Simulation summary

Compound, Space group, Case, lab value, Functional, Remark, Result
CuSn2, Pnma, "(100) surface, 5.3 Å film", -, HSE06, doubtful: it includes the strain energy of another functional's geometry, E_surf 0.52 J/m2
Y3PSb2, I4/mmm, "(100) surface, 6.3 Å film", -, WC, -, theoretical energy band gap 0.00 eV
uranium tetraaluminide, Imma, -, "a = 4.396, b = 6.251, c = 13.699 Å (Huber-Guinier powder X-ray diffraction, on the paper's own axes), density = 6 g/cm³ (293 K)", PBEsol, not the ground state, unit-cell parameter a 4.345 Å; lattice parameter b 6.117 Å; c-axis length 13.69 Å; ρ 6.318 g/cm^3; mean nearest-neighbour (NN) spacing 2.746 Å; shortest interatomic contact 2.587 Å
Cr3Pd2, -, "(110) film, about 8 Å thick, with V for the outermost Cr", -, PBEsol, -, mean nearest-neighbour (NN) spacing 2.385 Å; vertical distance between the top and bottom atoms 6.021 Å; distance from a substituent to the closest unsubstituted atom of the slab 2.382 Å